r²SCAN+D4 predicts that Hg2AuS2F in No. 4 has a volume of 21.6 Å³ per atom.

r²SCAN gives Cr4Si2N7 in No. 164 a volume of 9.6 Å³ per atom.

r²SCAN+rVV10 gives RhTe4 in No. 14 a volume of 27.6 Å³ per atom.

GGA-PBE predicts that LuCr(BO3)2 in No. 148 has a volume of 10.2 Å³ per atom.

r²SCAN predicts that Sr5TeS4 in I4/mmm has a volume of 29.8 Å³ per atom.

GGA-PBE predicts that Lu2O2Se (lutetium oxyselenide) in No. 164 has a volume of 16.6 Å³ per atom.

r²SCAN+rVV10 gives SrMgSnF6 in No. 31 a volume of 14.8 Å³ per atom.

r²SCAN+U predicts that Fe4SiO5(PO4)F in No. 10 has a volume of 12.5 Å³ per atom.

r²SCAN predicts that NaFeZr2F11 in C2/m has a volume of 14.4 Å³ per atom. Experimentally, it has a volume of 14.17 Å³/atom (293 K, diffraction).

r²SCAN predicts that Na2Fe(SO4)2 in No. 2 has a volume of 13.3 Å³ per atom.

r²SCAN gives Hg7O6Cl2 in No. 2 a volume of 19.3 Å³ per atom.

r²SCAN+D4 gives H2SeO3 in No. 19 a volume of 11.1 Å³ per atom.

r²SCAN predicts that FeAl3O6 in No. 8 has a volume of 9.9 Å³ per atom.

r²SCAN gives CuMn2F6 in No. 12 a volume of 12.1 Å³ per atom.

r²SCAN+rVV10 predicts that BaSr2B2N4 in No. 139 has a volume of 16.7 Å³ per atom.

r²SCAN+rVV10 predicts that PbBiTh4N4 in No. 123 has a volume of 23.3 Å³ per atom.

r²SCAN+rVV10 predicts that Sr3Mn2O5(OH)2 in C2 has a volume of 11.6 Å³ per atom.

r²SCANh gives CsRbPa2Se6 in Amm2 a volume of 33.1 Å³ per atom.

GGA-PBE predicts that Mg2GeO4 in Fd-3m has a volume of 10.4 Å³ per atom. Experiment gives it a volume of 10.01 Å³/atom (diffraction).

r²SCAN predicts that CaNiF6 in R-3 has a volume of 12.8 Å³ per atom.

r²SCAN gives Cs2MgSiO4 in No. 82 a volume of 17.3 Å³ per atom.

r²SCAN+U predicts that Mn2RuO6 in No. 136 has a volume of 9.8 Å³ per atom.

r²SCAN+U predicts that Ni6SiO8 in No. 225 has a volume of 9.5 Å³ per atom.

r²SCAN+rVV10 predicts that NiPdCl6 in R-3 has a volume of 20.0 Å³ per atom.